Simulation summary

According to r2SCAN, Sr2Mn2SnGe (Imma, no. 74) (remark: not the ground state) has a density of states within about 0.4 eV of the Fermi level of 0.503 states/eV per atom, a spin polarisation near the Fermi level of -45.85 % and a largest spin moment on one atom of 4.350 μB. At the PBEsol level, LiNaAl2S4 (I-4, no. 82) (on the lattice of LiAgAl2S4) (remark: without LO-TO splitting) shows a highest zone-center phonon of 461 cm⁻¹. At the LAK level, Mg4BiPN6 (Cm, no. 8) shows a calculated band gap of 1.85 eV. At the PBEsol level, LiSrP (P4/nmm) shows a lowest optical phonon at the zone centre (negative if imaginary) of 101.5 cm⁻¹. At the PET-OMAD-S+D3(BJ) (machine-learned potential) level, HgMgSe2 (Pmc2_1, no. 26) (+2.4% biaxial strain in the (001) plane) shows a volume of 27.1 Å³ per atom. According to PBEsol, Zr4TaAl (Amm2, no. 38) has a density of states within about 0.4 eV of the Fermi level of 1.061 states/eV per atom, a shear modulus (Hill average) of 29.14 GPa, a Young's modulus (Hill average) of 80.65 GPa, a highest zone-centre vibration of the computed cell of 274.9 cm⁻¹, a Poisson's ratio (Hill average) of 0.384 and a longitudinal speed of sound in a polycrystal of 4.435 km/s. At the r2SCAN level, TaV2Si6 (C222, no. 21) (remark: without LO-TO splitting) shows a highest zone-center phonon of 442 cm⁻¹. At the GFN1-xTB (tight binding) level, Al3P2As (C222) shows a volume of 21.4 Å³ per atom. According to r2SCAN, SrTiSb (I4/mmm) (on the lattice of SrScSb) has a lowest optical phonon at the zone centre (negative if imaginary) of 70.82 cm⁻¹. According to SOGGA11, In2SiSTe2 (P3m1) (remark: doubtful: it relaxed to a cell whose proportions differ from the given one's by over 8%) has a density of states within about 0.2 eV of the Fermi level of 0.440 states/eV per atom. At the PET-OMat-S (machine-learned potential) level, Ta2Nb2Ru (I4/mmm) shows a volume of 17.3 Å³ per atom. According to rVV10, mitrofanovite Pt3Te4 (R-3m) has a formation energy of -0.19 eV per atom. According to CHGNet 0.3.0 (machine-learned potential), wolframite-type ScNbO4 (P2/c) (+2% biaxial strain in the (001) plane) has a volume of 12.3 Å³ per atom. Measurements on Ti2Sn (P63/mmc) find a volume of 17.81 Å³/atom (diffraction). According to LDA, Ti2Sn (P6_3/mmc, no. 194) has a volume of 17.2 Å³ per atom. In experiments on unstrained MnPd (CuAuI type, P4/mmm), the ordered moment is 4.4 μB (for Mn, 298 K, neutron diffraction). At the r2SCAN level, L10 MnPd (+1% biaxial strain in the (001) plane) shows a density of states within about 0.4 eV of the Fermi level of 0.320 states/eV per atom, a highest zone-centre vibration of the computed cell of 211.4 cm⁻¹, a largest spin moment on one atom of 4.260 μB, an energy relative to the unstrained cell of 0.984 meV/atom and a mean in-plane stress, positive in tension of 0.948 GPa. At the HSE06 level, A15 V3Ge (Pm-3n, no. 223) (-1.5% uniaxial strain along [001], other dimensions held) shows a density of states within about 0.2 eV of the Fermi level of 0.806 states/eV per atom, an energy relative to the unstrained cell of 0.416 meV/atom and a uniaxial stress, positive in tension of -3.736 GPa. At the HSE06 level, D019 WCo3 (P63/mmc) (-2% biaxial strain in the (0001) plane) (remark: doubtful) shows an energy relative to the unstrained cell of 19.62 meV/atom and a mean in-plane stress, positive in tension of -14.32 GPa. According to PBEsol, LaPdGaAl (R3m) has a lowest optical phonon at the zone centre (negative if imaginary) of 91.99 cm⁻¹, a resistivity from phonons at 300 K (in the basal plane) of 24.78 μΩ cm, a resistivity from phonons at 300 K (along c) of 80.47 μΩ cm, an electron-phonon coupling constant λ of 0.438 and an electrons' mean free path at 300 K of 5.774 nm. At the HSE06 level, Ge5SSe2Te2 (R3m, no. 160) shows a calculated smallest direct gap of 0.936 eV. At the HSE06 level, Sr3InO (Pm-3m, no. 221) (+1% biaxial strain in the (001) plane) shows a calculated band gap of 0.00 eV. According to r2SCAN, BaLuAgSe3 (Cmcm, no. 63) has an electron effective mass of 0.60 electron masses. According to PET-OMat-S (machine-learned potential), TiSn3C4 (R3m, no. 160) has a lowest optical phonon at the zone centre (negative if imaginary) of 68.69 cm⁻¹. According to HSE06, Ga3InAs2Sb2 (Pmm2, no. 25) has a calculated smallest direct gap of 0.371 eV. At the r2SCAN+rVV10 level, Fr2Mn2Br5Cl (Amm2, no. 38) (remark: not the ground state; doubtful) shows a hole mass (harmonic mean over directions) of 1.352 m_e. According to PBEsol, SnSiO4 (Cmmm, no. 65) (at 10 GPa) has a volume of 9.6 Å³ per atom. At the HSE06 level, Cd6S2TeSe3 (Cm) shows a calculated band gap of 1.20 eV. At the PBEsol level, Al3B2As5 (Imm2) (+3% biaxial strain in the (100) plane) shows an energy relative to the unstrained cell of 22.02 meV/atom and a mean in-plane stress, positive in tension of 6.002 GPa. According to HSE06, In4BiSb3 (P-43m) (+1.6% uniaxial strain along [001]) has a calculated band gap of 0.00 eV. According to PET-OMAD-S (machine-learned potential), Pb6CdSe7 (I4/mmm, no. 139) has a lowest optical phonon at the zone centre (negative if imaginary) of -46.05 cm⁻¹. According to PBEsol+SOC, Heusler YPd2Sn (at 2.5 GPa) has a density of states within about 0.2 eV of the Fermi level of 0.516 states/eV per atom and a mean Fermi velocity of 5.062 10⁵ m/s. According to r2SCAN, Ba2AlNbO6 (Fm-3m) (+2% uniaxial strain along [111]) has a lattice constant a of 8.010 Å, a density of 6.342 g/cm³, a mean distance to the nearest neighbour of 2.154 Å, a shortest distance from Al to its first shell of neighbours of 1.986 Å, a longest distance from Al to its first shell of neighbours of 1.986 Å and a mean transverse strain of -0.364 %. According to MACE-MPA-0 (machine-learned potential), HfTaGe (Ima2) (remark: without LO-TO splitting) has a highest zone-center phonon of 219 cm⁻¹.